{"formula": "ordered In1.25Ga0.25Al0.5O3", "sg": "P1, no. 1", "xc": "PBEsol", "εs": 12}
{"formula": "Sr3Ti2ZrO9", "sg": "P-3m1", "xc": "r2SCAN", "lowest ω_opt(Γ) (< 0 if imaginary) [1/cm]": 43.97, "average high-frequency dielectric constant": 5.059, "zero-frequency electronic refractive index (directional average)": 2.249, "optical birefringence (extraordinary minus ordinary)": -0.003}
{"formula": "ordered Mg0.5Cd0.5S0.5Se0.5", "sg": "P63mc, no. 186", "xc": "PBEsol", "remark": "without LO-TO splitting", "highest phonon wavenumber at q = 0 (without LO–TO splitting) [1/cm]": 333}
{"formula": "Mg-Zr-Co compound MgZrCo", "sg": "Cmcm, no. 63", "case": "under 6 GPa pressure", "xc": "PET-OMat-S (machine-learned potential)", "V/N [Å³ per atom]": 17}
{"formula": "Nb-Ni-Cu-Al compound NbNiCuAl", "sg": "F-43m, no. 216", "xc": "MACE-MPA-0 (machine-learned potential)", "compression modulus [GPa]": 175}
{"formula": "Y-Ga compound YGa", "sg": "Cmcm, no. 63", "xc": "r2SCAN+rVV10", "density of states within about 0.2 eV of the Fermi energy [states/eV per atom]": 0.742}
{"formula": "RbAg3Te2 (rubidium silver telluride)", "sg": "P-3m1, no. 164", "case": "+0.8% (0001) biaxial strain", "xc": "rMS-RPBEl", "strain energy per atom [meV per atom]": 0.199, "half-trace of the in-plane stress tensor (compression negative) [GPa]": 0.111}
{"formula": "Ga2AlP2As", "sg": "I-4m2", "xc": "r2SCAN", "hole eff. mass (directional harmonic avg.) [m_e]": 0.249}
{"formula": "CsSnCO3F", "sg": "P-6m2, no. 187", "xc": "HSE06", "calculated E_gap [eV]": 3.7}
{"formula": "Ti-Ag-Al compound TiAgAl", "sg": "Immm, no. 71", "xc": "PET-OMAD-S (machine-learned potential)", "remark": "without LO-TO splitting", "highest phonon wavenumber at q = 0 (without LO–TO splitting) [1/cm]": 346}
{"formula": "La-Zn-Ga compound LaZnGa", "sg": "Ima2, no. 46", "case": "in the LaZnAl lattice", "xc": "PBEsol", "e-ph coupling constant": 0.275, "conduction-electron mean free path at 300 K [nm]": 6.627}
{"formula": "zinc-blende indium phosphide", "sg": "F-43m, no. 216", "case": "+1.6% [110] uniaxial strain", "xc": "GFN1-xTB (tight binding)", "V/N [Å³ per atom]": 27, "measured": "unstrained InP (F-43m): volume 25.27 Å³/atom (diffraction)"}
{"formula": "ordered Sc0.5In0.5N", "sg": "Pmmn, no. 59", "case": "-1% [001] uniaxial strain", "xc": "PBEsol", "lowest ω_opt(Γ) (< 0 if imaginary) [1/cm]": 116.1, "mean κ_lat (T = 300 K) [W/mK]": 12.14, "lattice thermal conductivity (κxx + κyy + κzz)/3 at 300 K with one isotope per element [W/mK]": 12.14}
{"formula": "Sr2PtO4 (strontium platinum oxide)", "sg": "Cmmm, no. 65", "xc": "SG4", "V/N [Å³ per atom]": 17}
{"formula": "ordered MnAl0.75Ga0.25Ge", "sg": "I4mm, no. 107", "xc": "PBEsol", "elastic stiffness coefficient c13 [GPa]": 81.33, "elastic stiffness coefficient c33 [GPa]": 278.4, "elastic stiffness coefficient c44 [GPa]": 72.39, "largest atomic spin magnetic moment [μB]": 1.717, "Poisson's ratio νH in the Hill approximation": 0.290, "longitudinal sound velocity vl (polycrystalline) [km s⁻¹]": 5.972}
{"formula": "Rh-Sn-Pb compound Rh10SnPb", "sg": "C2/m, no. 12", "xc": "PET-OMat-S (machine-learned potential)", "remark": "without LO-TO splitting", "highest phonon wavenumber at q = 0 (without LO–TO splitting) [1/cm]": 214}
{"formula": "Mo2TaSi3 (molybdenum tantalum silicide)", "sg": "Amm2, no. 38", "xc": "WC", "density of states within about 0.2 eV of the Fermi energy [states/eV per atom]": 0.517}
{"formula": "Cs2NaCdF6 (cesium sodium cadmium fluoride)", "sg": "Fm-3m, no. 225", "case": "under 4 GPa pressure", "xc": "SevenNet-l3i5 (machine-learned potential)", "remark": "without LO-TO splitting", "highest phonon wavenumber at q = 0 (without LO–TO splitting) [1/cm]": 402}
{"formula": "LaNi2As2", "sg": "P-3m1", "case": "on the lattice of SrNi2As2", "xc": "AM05", "calculated E_gap [eV]": 0.0}
{"formula": "ordered Ge0.125Si0.875", "sg": "R3, no. 146", "xc": "r2SCAN", "density of states within about 0.2 eV of the Fermi energy [states/eV per atom]": 0.051}
{"formula": "B5N3PAs", "sg": "Imm2", "xc": "BLYP", "effective mass of electrons [m_e]": 0.37}
{"formula": "Y4Se3S", "sg": "Pm-3m", "xc": "r2SCAN-L", "V/N [Å³ per atom]": 23}
{"formula": "CdPbF6 (cadmium lead fluoride)", "sg": "R-3, no. 148", "case": "+1.5% (0001) biaxial strain", "xc": "LDA", "strain energy per atom [meV per atom]": 0.697, "half-trace of the in-plane stress tensor (compression negative) [GPa]": 0.492}
{"formula": "Cu2CaGeS4", "sg": "I-42m, no. 121", "xc": "PBE0", "calculated E_gap [eV]": 3.2}
{"formula": "ordered Ga0.6Al0.4P0.4Sb0.6", "sg": "R3m, no. 160", "case": "+0.5% (0001) biaxial strain", "xc": "PET-OMAD-S (machine-learned potential)", "remark": "without LO-TO splitting", "highest phonon wavenumber at q = 0 (without LO–TO splitting) [1/cm]": 362}
{"formula": "W-Pd compound WPd3", "sg": "P63/mmc, no. 194", "xc": "HSE06", "density of states within about 0.2 eV of the Fermi energy [states/eV per atom]": 0.559, "Hill-averaged shear modulus GH [GPa]": 91.36, "VRH-averaged elastic modulus E [GPa]": 243.7, "elastic stiffness coefficient c11 [GPa]": 383.2, "elastic stiffness coefficient c12 [GPa]": 203.6, "elastic stiffness coefficient c13 [GPa]": 147.6}
{"formula": "RhPSe", "sg": "P213", "xc": "PBEsol", "lowest ω_opt(Γ) (< 0 if imaginary) [1/cm]": 141.6, "mean κ_lat (T = 300 K) [W/mK]": 37.81, "lattice thermal conductivity (κxx + κyy + κzz)/3 at 300 K with one isotope per element [W/mK]": 39.72}
{"formula": "YCuTe2 (yttrium copper telluride)", "sg": "P-3m1, no. 164", "xc": "HSE06", "heat of formation [eV/atom]": -1.1}
{"formula": "wurtzite zinc oxide", "case": "-1% [11-20] uniaxial strain", "xc": "HSE06", "calculated E_gap [eV]": 2.5, "measured": "unstrained ZnO (wurtzite, P63mc): band gap 3.35 eV (300 K, direct)"}
{"formula": "LaGa2Ge2", "sg": "I4/mmm", "xc": "PBEsol", "lowest ω_opt(Γ) (< 0 if imaginary) [1/cm]": 58.26}
{"formula": "AuRhS2 (gold rhodium sulfide)", "sg": "R-3m, no. 166", "xc": "HSE06", "calculated minimum direct band gap [eV]": 2.404, "hole eff. mass (directional harmonic avg.) [m_e]": 0.809}
{"formula": "LiH", "sg": "R3m", "case": "-1.5% biaxial strain in the (0001) plane", "xc": "BEEF-vdW", "V/N [Å³ per atom]": 8, "measured": "unstrained LiH (Fm-3m): volume 8.16 Å³/atom (diffraction)"}